Calculated properties

crystal & space group & system & theory & remark & result & lab value \\
\hline
Ru-Zn-Al compound Ru₂ZnAl₃ & No. 65 & - & SevenNet-l3i5 (machine-learned potential) & without LO-TO splitting & highest zone-center phonon frequency 345 cm-1 & - \\
ZrPtS₄ (zirconium platinum sulfide) & No. 12 & - & HSE06+D3(BJ) & - & volume 19 Å³/atom & - \\
Ca₄GeS₅ & No. 79 & - & DFT-PBEsol & - & density 2.972 g/cm³; mean distance to the nearest neighbour 2.717 Å; lattice constant a 8.853 Å; lattice constant c 5.608 Å; mean distance from the S site to its 6 nearest neighbours 2.803 Å & - \\
Ca2MgPd2 & Immm & +2.4% biaxial strain in the (001) plane & PET-OMAD-S (machine-learned potential) & - & lowest optical phonon at the zone centre (negative if imaginary) 92.82 cm⁻¹ & - \\
GaAg3 & Pm-3m & - & DFT-HSE06 & - & volume 17 Å³/atom & - \\
IrRhPt4Al6 & I4/mmm & - & DFT-PBEsol & - & lowest optical phonon at the zone centre (negative if imaginary) 34.95 cm⁻¹ & - \\
W2STe3 & P-3m1 & - & DFT-HSE06 & - & mean electron effective mass 0.52 m_e & - \\
Ca-Mg-Sc-In compound CaMgScIn & No. 216 & - & PET-OMAD-S (machine-learned potential) & - & lowest optical phonon at the zone centre (negative if imaginary) 119.7 cm⁻¹ & - \\
kotulskite (PdTe) & - & - & HISS & - & volume 21 Å³/atom & volume 21.17 Å³/atom (diffraction) \\
TiAu2Cd & Fm-3m & - & DFT-r2SCAN & - & bulk modulus 140 GPa & - \\
ordered Hf₁.₅Ti₀.₅Pd & No. 99 & -2.4% biaxial strain in the (001) plane & TM & - & density of states within about 0.2 eV of the Fermi level 0.709 states/eV per atom; mean in-plane stress, positive in tension -2.439 GPa & - \\
Mg-La-Zn-Hg compound Mg₄La₂Zn₃Hg & No. 38 & - & PET-OMat-S (machine-learned potential) & - & formation energy -0.3 eV/atom & - \\
Mg-Ti-Rh-Al compound MgTiRhAl & No. 216 & - & DFT-r2SCAN & - & density 5.561 g/cm³; mean distance to the nearest neighbour 2.696 Å; lattice constant a 6.226 Å; mean distance from the Al site to its 8 nearest neighbours 2.696 Å & - \\
Fe-Pt compound FePt & No. 38 & - & AM05 & - & net magnetic moment 1.6 μB/atom & FePt (P4/mmm): saturation moment per atom 1.7 μB (magnetization) \\
NbRu₅Si₄ (niobium ruthenium silicide) & No. 123 & - & DFT (LDA) & doubtful: it includes the strain energy of another functional's geometry & formation energy -0.6 eV/atom & - \\
In4BiSb2Se & I-42m & +2% biaxial strain in the (100) plane & BEEF-vdW & - & density of states within about 0.2 eV of the Fermi level 0.284 states/eV per atom; energy relative to the unstrained cell 3.238 meV/atom; mean in-plane stress, positive in tension 0.664 GPa & - \\